Compound, Space group, Case, Method, Remark, Volume [Å³ per atom], experiment
PtTe2, P-3m1, -, DFT-LDA, -, 24.2, volume = 24.43 Å³/atom (diffraction)
chalcopyrite AgAlS2, I-42d, -, DFT (PBE), -, 21.8, volume = 20.80 Å³/atom (diffraction)
trigonal ordered Si0.5Ge0.25Sn0.25, P3m1, -, PET-MAD-S 1.6 (machine-learned potential), -, 24.0, -
ZnTe, -, -1.5% biaxial strain in the (001) plane, PET-MAD-S 1.6 (machine-learned potential), -, 28.1, unstrained ZnTe (F-43m): volume = 28.22 Å³/atom (diffraction)
LaBa2NbO6, P4/mmm, -, SevenNet-l3i5 (machine-learned potential), -, 17.0, LaBa2NbO6 (C2/m): volume = 16.10 Å³/atom (diffraction)
SrPbHf2Se6, Amm2, -, MACE-MPA-0 (machine-learned potential), -, 27.5, -
rhombohedral Ag2I3, R-3c, -, PET-MAD-S 1.6 (machine-learned potential), -, 32.3, -
β-FeSe, P4/nmm, -, r2SCAN+rVV10, "doubtful: the cells may be in different spin or electronic states, so their differences needn't come from the stated change", 18.1, "volume = 19.65 Å³/atom (293 K, diffraction)"
AlN, -, +2% uniaxial strain along [11-20], DFT (PBE), -, 10.7, unstrained AlN (P63mc): volume = 10.43 Å³/atom (diffraction)
orthorhombic Ba3Al2Si2, Immm, -, PBE+D3, -, 30.9, volume = 29.86 Å³/atom (diffraction)
trigonal SnPt2Se6, P-3m1, -2.4% uniaxial strain along [1-100], PBE+D3(BJ), -, 21.6, -
monoclinic Co2PtRuSi4, Pm, -, DFT-LDA, -, 12.5, -
orthorhombic ordered Zr0.5Ti0.5O2, Pmmm, +1% uniaxial strain along [001], r2SCAN meta-GGA, -, 11.8, -
TaMo2CN2, Cm, -0.8% biaxial strain in the (100) plane, PET-OMat-S (machine-learned potential), -, 10.4, -
monoclinic ordered CuCd0.5Zn0.5O2, Pm, -, DFT (PBE), -, 13.1, -
hexagonal YAlO3, P63/mmc, -, DFT (PBEsol), -, 11.7, volume = 12.34 Å³/atom (diffraction)
orthorhombic Pb2Zr2N3F3, Pmmm, at 10 GPa, DFT-LDA, -, 13.5, -
monoclinic LiVF6, P21/c, -, PBE+U, -, 13.8, -
SnWO5, I4mm, -, DFT (PBE), -, 19.4, -
tetragonal TaNiAl2, I4/mmm, at 4.5 GPa, DFT (PBEsol), -, 14.1, -
Pb6SnS7, R-3m, -, DFT (PBE), -, 26.8, -
monoclinic LaLuY2O6, Pm, -2% uniaxial strain along [010], DFT (PBEsol), -, 13.8, -
monoclinic W2Mo5, C2/m, at 5 GPa, MACE-MPA-0 (machine-learned potential), -, 15.6, -
orthorhombic HfSn2GeO8, Pmmm, +0.8% biaxial strain in the (100) plane, r2SCAN meta-GGA, -, 11.7, -